AlW3Ta4 (No. 47); HSE; E_form: -0.16 eV per atom
Pd2WNb (No. 47); AM05 (remark: doubtful); mean carrier speed at the Fermi energy: 4.072 10⁵ m/s
NaIrS2 (R-3m); LC-ωPBE; computed minimum direct energy gap: 7.597 eV
LaIn2BiTe6 (No. 8); PET-OMat-S (machine-learned potential) (remark: doubtful: it includes the strain energy of another functional's geometry); E_form: -0.53 eV per atom
SrZnAsI (R-3m); HSE06+D3(BJ); atomic volume: 28.2 Å^3/atom
RhMo (No. 11), on the lattice of TaRh; WC; DOS within ~0.2 eV of E_F: 0.918 states/eV per atom; mean carrier speed at the Fermi energy: 4.161 10⁵ m/s
NaCsO (No. 129); TM (remark: doubtful: it relaxed to a cell whose proportions differ from the given one's by over 8%); computed minimum direct energy gap: 2.310 eV
A-lanthanum oxide, +1.5% uniaxial strain along [1-100]; r²SCAN; static relative permittivity: 26.5 [observed: unstrained La2O3 (hexagonal, P-3m1): static permittivity = 30]
Pd2B (Pnnm), +2% uniaxial strain along [001], other dimensions held; PET-OMat-S (machine-learned potential); lowest zone-center optical phonon frequency (negative if imaginary): 65.27 cm⁻¹
ordered Cd0.4Zn0.6Se (No. 44); HSE (remark: doubtful: it includes the strain energy of another functional's geometry); E_form: -0.82 eV per atom
Ir6Y2B (No. 225); vdW-DF; DOS within ~0.2 eV of E_F: 0.455 states/eV per atom
Ta2CrRu (P4/mmm); HISS; lowest zone-center optical phonon frequency (negative if imaginary): 105.1 cm⁻¹
Pd3Mg2Si (No. 166); WC; atomic volume: 15.9 Å^3/atom
K5H3F2 (No. 12); DFT-LDA (remark: doubtful: it includes the strain energy of another functional's geometry); E_form: -1.34 eV per atom
Nb3TaC2P2 (No. 156); GGA-PBEsol; DOS within ~0.2 eV of E_F: 0.331 states/eV per atom; Hill shear modulus: 153.4 GPa; aggregate Young's modulus Y (VRH): 381.0 GPa; c11: 399.1 GPa; c12: 125.4 GPa; c13: 187.8 GPa
LiCo2Si (Fm-3m), on the lattice of LiRh2Si; r²SCAN; lowest zone-center optical phonon frequency (negative if imaginary): 194.2 cm⁻¹
Ta4CuAg2 (Cmmm); HSE; atomic volume: 16.8 Å^3/atom
Ni5V (No. 189); PBEsol+DMFT; largest lasting magnetic moment of any d shell in the paramagnetic regime: 0.281 Bohr magnetons; max. instantaneous d moment: 1.921 Bohr magnetons; quasiparticle mass renormalisation: 1.535
IrLiRb2Br6 (No. 164), -1.2% biaxial strain in the (11-20) plane; GGA-PBEsol (remark: without LO-TO splitting); highest-frequency Γ mode without LO–TO splitting: 283 cm⁻¹
NiC2N2SeS (No. 8), +3% uniaxial strain along [010]; HSE; largest atomic spin magnetic moment: 1.558 Bohr magnetons
ordered Sn0.375Ge0.625 (No. 115), +1.5% biaxial strain in the (110) plane; PET-MAD-S 1.6 (machine-learned potential); atomic volume: 27.9 Å^3/atom
Ca2MgSe3 (P-3m1); SCAN; E_form: -1.98 eV per atom
GaZr3Hf2 (No. 123); GGA-PBEsol (remark: without LO-TO splitting); highest-frequency Γ mode without LO–TO splitting: 200 cm⁻¹
ordered HgBr1.5I0.5 (No. 8), at 2 GPa; r2SCAN+rVV10; atomic volume: 30.0 Å^3/atom
CsKCdO2 (C2/m); HSE; average nearest-neighbor distance at the 4-coordinate K site: 2.661 Å
Al2GaIn3As6 (No. 156); MACE-MPA-0 (machine-learned potential); Hill shear modulus: 23.95 GPa; aggregate Young's modulus Y (VRH): 63.14 GPa; c11: 97.52 GPa; c12: 41.03 GPa; c13: 33.57 GPa; c33: 109.0 GPa
chalcopyrite magnesium silicon phosphide; WC; E_form: -0.42 eV per atom
ZnHgBeS3 (No. 156); HSE; computed energy band gap: 1.84 eV
lithium indium telluride (No. 164), at 2 GPa; DFT-LDA (remark: doubtful: the gap is so narrow that the bands may be crossed or inverted); computed minimum direct energy gap: 0.939 eV [observed: LiInTe2 (chalcopyrite, I-42d) at ambient pressure: band gap = 1.46 eV]
Ni2PdW (No. 119); r2SCAN+rVV10; E_form: 0.01 eV per atom
AlGa2N3 (No. 156), at 10 GPa; B1WC; computed minimum direct energy gap: 3.874 eV [observed: AlGa2N3 (alloy, P63mc): band gap = 4.09 eV (film, photoluminescence peak)]
titanium dioxide (No. 33), -1% uniaxial strain along [010]; Buckingham (force field); total energy per atom referenced to zero strain: 0.122 meV atom⁻¹; axial stress under uniaxial loading (tensile positive): -0.144 GPa